PtLuP (P-6m2) | DFT (PBEsol) | volume: 17.8 Å³ per atom
ordered PbGe₀.₅Si₂.₅ (P3m1), on the lattice of Sn2GeSi5 | r2SCAN-L | density of states within about 0.2 eV of the Fermi level: 0.142 states/eV per atom
TaLuSe₄ (C2/c) | DFT (PBEsol) | transverse speed of sound in a polycrystal: 1.973 km/s | elastic Debye temperature: 230.0 K
ordered Cs₀.₅Rb₀.₅AgBr₀.₅Cl₁.₅ (Cm) | hybrid DFT (HSE06) | mean distance from the Ag site to its 4 nearest neighbours: 2.646 Å
Nb (Fddd) | LDA (VWN) | density of states within about 0.2 eV of the Fermi level: 1.129 states/eV per atom | mean Fermi velocity: 5.612 10⁵ m/s
TiO (P-62m), -1.6% biaxial strain in the (10-10) plane | DFT (r2SCAN) | lattice constant c: 2.822 Å | density: 5.279 g/cm³ | mean distance to the nearest neighbour: 1.995 Å | shortest distance from Ti to its first shell of neighbours: 1.949 Å | longest distance from Ti to its first shell of neighbours: 2.087 Å | strain normal to the (10-10) plane: 1.136 % [expt.: unstrained TiO (P-62m): a = 4.994, c = 2.877 Å (single crystal, X-ray diffraction); unstrained TiO (cubic NaCl type, Fm-3m): density = 4.88 g/cm³]
Al3P2As (Imm2), at 3 GPa | hybrid DFT (HSE06) | calculated smallest direct gap: 2.231 eV
ZnBeSeTe (Pmm2), +3.6% uniaxial strain along [001], other dimensions held | DFT (r2SCAN) | mean distance to the nearest neighbour: 2.415 Å | shortest distance from Te to its first shell of neighbours: 2.471 Å | longest distance from Te to its first shell of neighbours: 2.626 Å
Al₂Ga₂N₃P (P3m1) | rev-vdW-DF2 | density of states within about 0.2 eV of the Fermi level: 0.051 states/eV per atom
Al₆BAs₇ (R3m) | DFT (r2SCAN) | mean electron mass: 0.12 electron masses
CuTiB (Cmcm), -0.75% biaxial strain in the (001) plane | r2SCAN+D3(BJ) | calculated band gap: 0.00 eV
A15 IrNb₃, +1% biaxial strain in the (001) plane, other dimensions held | AM05 | density of states within about 0.2 eV of the Fermi level: 0.669 states/eV per atom | energy relative to the unstrained cell: 5.878 meV/atom | mean in-plane stress, positive in tension: 5.679 GPa